DFT results

rhombohedral ScGaAl2O6 (scandium gallium aluminum oxide) (R3) | HSEsol | theoretical VBM–CBM gap 5.9 eV
MgTaNbO6 (P-421m), +3% biaxial strain in the (100) plane, other dimensions held | DFT-r2SCAN | theoretical VBM–CBM gap 2.7 eV
InSc3N4 (Pmm2) | DFT-PBE | theoretical VBM–CBM gap 1.4 eV
MgSnO3 (R3c), -3% uniaxial strain along [0001] | PBE0@PBE | theoretical VBM–CBM gap 4.8 eV; vs expt.: MgSnO3 (phase not stated): optical gap 3.38 eV (film, direct allowed, spray-deposited from 1:1 Mg:Sn solution, annealed at 500 C, Tauc plot)
NaFeSn2O6 (C2/c), +1.6% biaxial strain in the (001) plane, other dimensions held | LAK (remark: not the ground state) | theoretical VBM–CBM gap 1.9 eV
rhombohedral AgNbO3 (silver niobium oxide) (R3c) | HSE06@PBE | theoretical VBM–CBM gap 3.8 eV; vs expt.: AgNbO3 (perovskite): band gap 2.8 eV
rock-salt NdS, -2.4% axial strain in the [001] direction | DFT-HSE06 | theoretical VBM–CBM gap 0.0 eV; vs expt.: unstrained NdS (NaCl type, Fm-3m): band gap 0 eV (a metal, no gap)
triclinic YInAl6O12 (yttrium indium aluminum oxide) (P1) | HSE03 | theoretical VBM–CBM gap 4.9 eV
CaCl2 (P42/mnm), at 3 GPa | WC | theoretical VBM–CBM gap 5.3 eV; vs expt.: CaCl2 (Pnnm) at ambient pressure: band gap 10.5 eV (single crystal, XPS and quantum yield)
monoclinic ordered In0.5Al0.5N (Cm), +3.6% axial strain in the [010] direction | HSE06@PBE | theoretical VBM–CBM gap 2.2 eV; vs expt.: In0.5Al0.5N (alloy, wurtzite, P63mc): optical gap 2.56 eV (film, sputtered on sapphire, degenerate n-type 10^20-10^21 cm-3, Burstein-Moss shifted)
orthorhombic Sr2CaF6 (strontium calcium fluoride) (Immm), under biaxial strain of +1.2% in the (001) plane | DFT-PBE | theoretical VBM–CBM gap 7.0 eV
Ca2AgGe (P4/mmm) | DFT-PBE | theoretical VBM–CBM gap 0.0 eV
trigonal Ga3P2As (P3m1), +2.25% uniaxial deformation along [0001], cell otherwise fixed | DFT (LDA) | theoretical VBM–CBM gap 1.0 eV
tetragonal ScGa2AlO6 (scandium gallium aluminum oxide) (P4/mmm), pressurized to 3 GPa | rSCAN | theoretical VBM–CBM gap 0.0 eV
alpha-quartz SiO2 (P3221), -2% biaxial strain in the (0001) plane | HSE06@PBE | theoretical VBM–CBM gap 7.8 eV; vs expt.: unstrained SiO2 (quartz, P3121): band gap 9.0 eV (approximate)
Ruddlesden-Popper Ba2SnO4 (I4/mmm), -1.5% biaxial strain in the (001) plane | HSE06@PBE | theoretical VBM–CBM gap 4.5 eV
hexagonal AlN (aluminum nitride) (P63/mmc), pressurized to 2 GPa | DFT-HSE06 | theoretical VBM–CBM gap 2.9 eV; vs expt.: AlN (P63mc) at ambient pressure: band gap 6.0 eV (direct)
hexagonal YbMg2 intermetallic (P63/mmc), constrained to the CaMg2 lattice | DFT-r2SCAN (remark: 4f levels left out) | theoretical VBM–CBM gap 0.0 eV
hexagonal WHfS4 (tungsten hafnium sulfide) (P-6m2), under biaxial strain of +1.6% in the (0001) plane | DFT-PBEsol | theoretical VBM–CBM gap 0.0 eV
hexagonal InScAsI (P-6m2), pressurized to 2 GPa | r2SCAN+rVV10 | theoretical VBM–CBM gap 0.0 eV
tetragonal YTiGe (yttrium titanium germanide) (P4/nmm), under biaxial strain of +2.4% in the (001) plane | DFT (LDA) | theoretical VBM–CBM gap 0.0 eV
rock-salt LiCl (Fm-3m), +2% biaxial strain in the (001) plane | DFT-HSE06 | theoretical VBM–CBM gap 7.8 eV; vs expt.: unstrained LiCl (NaCl structure, Fm-3m): band gap 9.4 eV
1T-HfSe2 (P-3m1), under biaxial strain of -1% in the (0001) plane | PBE0 | theoretical VBM–CBM gap 1.4 eV; vs expt.: unstrained HfSe2 (1T octahedral layered, P-3m1): band gap 1.13 eV
tetragonal ordered Ba0.5Sr0.5TiO3 (P4/mmm), P4/mmm ordered phase, 33% dissimilar pairs | HSEsol | theoretical VBM–CBM gap 3.0 eV; vs expt.: Ba0.5Sr0.5TiO3 (alloy, Pm-3m): band gap 3.46 eV (film, optical absorption edge)